| crystal | space group | case | experimental value | method | result |
|---|---|---|---|---|---|
| Sb2Se2Te | R3m | - | a = 4.112, c = 29.495 Å (diffraction) | PBE+D3(BJ) | unit-cell edge length a 4.108 Å; c-axis lattice parameter 28.58 Å; D_calc 6.309 g/cm^3; ⟨d_NN⟩ 2.909 Å; average interlayer spacing 9.528 Å |
| Y3Hf3CoHg2 | Amm2 | - | - | PBEsol | unit-cell edge length a 3.474 Å; b 14.24 Å; c-axis lattice parameter 8.245 Å |
| Rh | - | - | a = 3.803 Å (fcc, 298 K), density = 12.4 g/cm³ (fcc, 293 K) | PBEsol | unit-cell edge length a 3.779 Å; D_calc 12.66 g/cm^3; ⟨d_NN⟩ 2.672 Å; mean Rh–neighbor distance (12 nearest neighbors) 2.672 Å |
| PdAs2 | Pa-3 | - | a = 5.98 Å (pyrite), density = 7.9 g/cm³ | r2SCAN | unit-cell edge length a 6.029 Å; D_calc 7.766 g/cm^3; ⟨d_NN⟩ 2.454 Å; smallest interatomic separation 2.422 Å |
| CoNiSi4 | Pmmn | ruthenium at the cobalt position, 1/4 substitution | - | PBEsol | unit-cell edge length a 3.792 Å; b 5.400 Å; c-axis lattice parameter 7.598 Å; mean distance between the dopant and its 8 nearest neighbours 2.399 Å; relative change in volume per atom 2.502 % |
| V2H | I41/amd | N substituting for H, 25% N | - | r2SCAN | unit-cell edge length a 5.901 Å; c-axis lattice parameter 6.742 Å; mean distance between the dopant and its 2 nearest neighbours 1.904 Å; relative change in volume per atom 2.774 % |
| Cd5S3Se2 | R3m | - | - | PBEsol | unit-cell edge length a 4.188 Å; c-axis lattice parameter 51.38 Å |
| C14 HfAl2 | P63/mmc | Zr substituting for Hf, 1 in 12 | - | PBEsol | unit-cell edge length a 5.213 Å; c-axis lattice parameter 8.645 Å; mean distance between the dopant and its 16 nearest neighbours 3.108 Å; relative change in volume per atom 0.206 % |